DFT results

ClNa₃O (space group Pm3̄m, No. 221), +1% biaxial strain in the (111) plane by GW (G0W0 from PBEsol) -> computed lowest direct bandgap 4.045 eV
BGaN₂ (space group R3m, No. 160), at 5 GPa by HSE06@PBE -> computed lowest direct bandgap 4.911 eV
BaO₇Ti₂Zr (space group Imma, No. 74) by B3LYP -> computed lowest direct bandgap 4.246 eV
AlAs₄In₅P₂ (space group Cm, No. 8) by HSE06+D3(BJ) -> computed lowest direct bandgap 0.782 eV
cubic BaO₃Zr by PBE -> computed lowest direct bandgap 3.438 eV [experiment: smallest direct gap 5.3 eV (cubic perovskite, Gamma-Gamma)]
MoO₈TaV (space group Cm, No. 8), at 7.5 GPa by PBEsol -> computed lowest direct bandgap 1.544 eV
GaInTe₂ (space group P6̄m2, No. 187), +1.6% biaxial strain in the (0001) plane, other dimensions held by r²SCANh -> computed lowest direct bandgap 0.881 eV
Cd2HgTe3 (space group Imm2) by B3PW91 -> computed lowest direct bandgap 0.922 eV
BrCsGeI₂ (space group Pmmm, No. 47) by GW (G0W0 from PBE) -> computed lowest direct bandgap 2.448 eV
AsGe₂SbTe₅ (space group P3m1, No. 156) by HSE06@PBE (remark: doubtful: the step to a band edge, which was taken from another method's bands, may not hold here) -> computed lowest direct bandgap 0.451 eV
cubic perovskite O₃SrTi by TPSS -> computed lowest direct bandgap 2.473 eV [experiment: smallest direct gap 3.75 eV (cubic perovskite)]
Be₁₀CdO₁₂Zn (space group P1, No. 1), +3% biaxial strain in the (010) plane, other dimensions held by HSE06@PBE -> computed lowest direct bandgap 4.660 eV
Hf₂PtS₅Se, two-dimensional (2D) nanosheet by SCAN -> computed lowest direct bandgap 1.534 eV
Al₃GaO₆ (space group R3̄, No. 148) by HSE06@PBE -> computed lowest direct bandgap 6.479 eV [experiment: Al3GaO6 (alloy, R-3c): band gap 7.88 eV (film, XPS energy-loss onset)]
wurtzite AlN (space group P63mc) by GW (G0W0 from PBE) -> computed lowest direct bandgap 5.796 eV [experiment: band gap 6.2 eV (2H, 300 K)]
Sr2AlTaO6 (space group P4/mmm), at 2 GPa by HSE06@PBE -> computed lowest direct bandgap 3.527 eV
insoluble anhydrite (CaO₄S), -0.8% biaxial strain in the (001) plane by HSE06@PBE -> computed lowest direct bandgap 8.717 eV
AlO₃Y (space group R32, No. 155) by HSE06 -> computed lowest direct bandgap 6.045 eV
6H-SZn, +1.6% biaxial strain in the (0001) plane by HSE06@PBE -> computed lowest direct bandgap 3.238 eV [experiment: unstrained SZn (6H, P63mc): band gap 3.84 eV]
Al₃As₂Sb (space group P3m1, No. 156), -0.75% uniaxial strain along [0001] by PW91 -> computed lowest direct bandgap 0.714 eV
O₃Pb₂SSr₂ (space group Fmm2, No. 42), -0.8% biaxial strain in the (001) plane by r²SCAN+rVV10 -> computed lowest direct bandgap 0.979 eV
C₅GeSi₄ (space group R3m, No. 160), +3% biaxial strain in the (0001) plane by GFN1-xTB (tight binding) -> computed lowest direct bandgap 3.044 eV
HfO₄Ti (space group Pmmm, No. 47) by r²SCANh -> computed lowest direct bandgap 3.138 eV
CO₂Ti₂ (space group I4̄m2, No. 119) by HSE06 -> computed lowest direct bandgap 1.871 eV
CSn (space group P3m1, No. 156) by LDA -> computed lowest direct bandgap 1.024 eV
O₂PbSTi (space group P4/mmm, No. 123), at 5 GPa by PBE (remark: doubtful: the gap is so narrow that the bands may be crossed or inverted) -> computed lowest direct bandgap 0.173 eV
GaIn₂N₄Y (space group Pm, No. 6), +2% uniaxial strain along [001] by HSE06@PBE -> computed lowest direct bandgap 1.567 eV
InAl3O6 (space group Cm) by PW91 -> computed lowest direct bandgap 3.361 eV
InSc3O6 (space group Cm) by LDA -> computed lowest direct bandgap 3.436 eV
BeF₆Pd (space group R3̄, No. 148), -2.4% biaxial strain in the (0001) plane by HSE06@PBE -> computed lowest direct bandgap 3.706 eV
CaHf₂O₅ (space group Cmcm, No. 63) by r2SCAN -> computed lowest direct bandgap 5.387 eV
Al₂CaO₆Zr (space group R32, No. 155), on the lattice of CaAl2TiO6 by rSCAN -> computed lowest direct bandgap 4.348 eV